Simulation summary

PBE+D3(BJ) predicts that In$_4$Se$_3$S (R3m) (2 GPa) has a calculated E$_{gap}$ of 0.31 eV.
PBE gives ZrTiV$_2$Co$_4$Si$_4$ (Pm) ((001) plane strained biaxially by -1%) a calculated E$_{gap}$ of 0.00 eV.
PBE0@PBE predicts that Cd4HgSe5 (P63mc) has a calculated E$_{gap}$ of 1.58 eV.
HSE06@PBE gives monoclinic caesium hydrogen sulphate (uniaxially strained by -2.4% along [100], zero transverse strain) a calculated E$_{gap}$ of 7.64 eV.
PBE gives Li$_2$IrOsO$_6$ (R$\bar{3}$) ((0001) plane strained biaxially by -3%) a calculated E$_{gap}$ of 0.00 eV.
r2SCAN predicts that NbVW2 (P2/m) has a calculated E$_{gap}$ of 0.00 eV.
PBE predicts that half-Heusler titanium cobalt antimonide (F$\bar{4}$3m) (-3% equibiaxial strain in (111), other strain components zero) has a calculated E$_{gap}$ of 1.09 eV.
LDA predicts that MnPtGe (P63/mmc) (spins ferromagnetic) has a calculated E$_{gap}$ of 0.00 eV.
HSE06@PBE predicts that BaSnHfZrO$_6$ (R3m) has a calculated E$_{gap}$ of 4.41 eV.
PBE0@PBE gives NaLiNb$_2$O$_6$ (R3) ((0001) plane strained biaxially by +1.5%) a calculated E$_{gap}$ of 5.77 eV.
HSE06@PBE predicts that beta-quartz silicon(IV) oxide has a calculated E$_{gap}$ of 7.45 eV. As measured, SiO2 (phase not stated) has a band gap of 9.0 eV (indirect).
r2SCAN gives Na$_4$TiP$_2$O$_9$ (Cmme) (+2.25% shear deformation between [010] and [100]) a calculated E$_{gap}$ of 3.25 eV.
LDA gives Sn$_3$GeSe$_4$ (I4/mmm) a calculated E$_{gap}$ of 0.00 eV.
r2SCAN predicts that Hg2SSe (Amm2) (on the lattice of Pb2SSe) has a calculated E$_{gap}$ of 0.00 eV.
PW91 gives a 2D slab of HfSSe (under an in-plane biaxial strain of +1.6%) a calculated E$_{gap}$ of 1.03 eV.
PBEsol predicts that zinc-blende scandium(III) nitride has a calculated E$_{gap}$ of 2.35 eV. When ScN (rock salt, Fm-3m) is measured, the band gap is 1.2 eV (ARPES).
PBEsol predicts that Ga$_5$P$_3$As$_2$ (I$\bar{4}$m2) has a calculated E$_{gap}$ of 1.17 eV. As measured, GaAs0.4P0.6 (alloy, F-43m) has a band gap of 2.1 eV (300 K).
optB88-vdW gives TiSi$_2$O$_6$ (C222) ((100) plane strained biaxially by -1.5%) (remark: doubtful: the cell isn't fully relaxed) a calculated E$_{gap}$ of 4.19 eV.
PBEsol predicts that InAlN$_2$ (Pna2$_1$) has a calculated E$_{gap}$ of 1.60 eV. In the lab, Al0.5In0.5N (alloy, wurtzite, P63mc) shows an optical gap of 2.56 eV (film, sputtered on sapphire, degenerate n-type 10^20-10^21 cm-3, Burstein-Moss shifted).
LDA predicts that InAlO$_3$ (R3c) ((11$\bar{2}$0) plane strained biaxially by +1%) has a calculated E$_{gap}$ of 2.33 eV.
WC predicts that cubic perovskite strontium titanium trioxide has a calculated E$_{gap}$ of 1.78 eV. In the lab, it shows a band gap of 3.2 eV (powder, photoelectrochemical photocurrent spectrum).
PBEsol0 gives GaAlNP (P3m1) (remark: doubtful: the run may have ended in a false, metastable or unconverged electronic or spin state) a calculated E$_{gap}$ of 0.80 eV.
r2SCAN predicts that Ti$_2$V$_2$Si$_3$Ge (Pm) (uniaxially strained by +2% along [010], zero transverse strain) has a calculated E$_{gap}$ of 0.00 eV.
HSE06@PBE predicts that Ga3AlN4 (Cm) (-3% biaxial strain in the (010) plane, other dimensions held) has a calculated E$_{gap}$ of 3.96 eV. In the lab, Ga3AlN4 (alloy, P63mc) shows a band gap of 3.95 eV (film, 106 nm, 300 K, spectroscopic ellipsometry).
PBEsol predicts that CsRbGa6 (Cm) (+1.8% shear strain between [010] and [100]) (remark: doubtful: the k-points may have missed a band edge, or a crossing of bands) has a calculated E$_{gap}$ of 0.23 eV.
HSE06@PBE predicts that SnWO$_5$ (Pmc2$_1$) (+1% uniaxial strain parallel to [001]) has a calculated E$_{gap}$ of 3.35 eV.
HSE06 gives In$_5$P$_4$As (R3m) (+4.5% shear deformation between [0001] and [1$\bar{1}$00]) a calculated E$_{gap}$ of 0.99 eV.
HSE06@PBE gives MgZnO$_2$ (P3m1) ((0001) plane strained biaxially by -1.5%) a calculated E$_{gap}$ of 3.60 eV. In experiments on Mg0.5Zn0.5O (alloy), the band gap is 4.5 eV (film, metastable solid solution).
HSE06 predicts that Mo$_2$SeTe$_3$ (P3m1) has a calculated E$_{gap}$ of 0.87 eV.
PBEsol gives Pt$_4$GeSi (C2/m) (6 GPa) a calculated E$_{gap}$ of 0.00 eV.
PBE gives Pd$_4$C (Pm$\bar{3}$m) a calculated E$_{gap}$ of 0.00 eV.
HSE03 gives silver iron oxide (Cmcm) (+3% uniaxial strain parallel to [100]) a calculated E$_{gap}$ of 2.14 eV. In experiments on unstrained AgFeO2 (3-layer polytype, R-3m), the optical gap is 1.82 eV (powder, diffuse reflectance).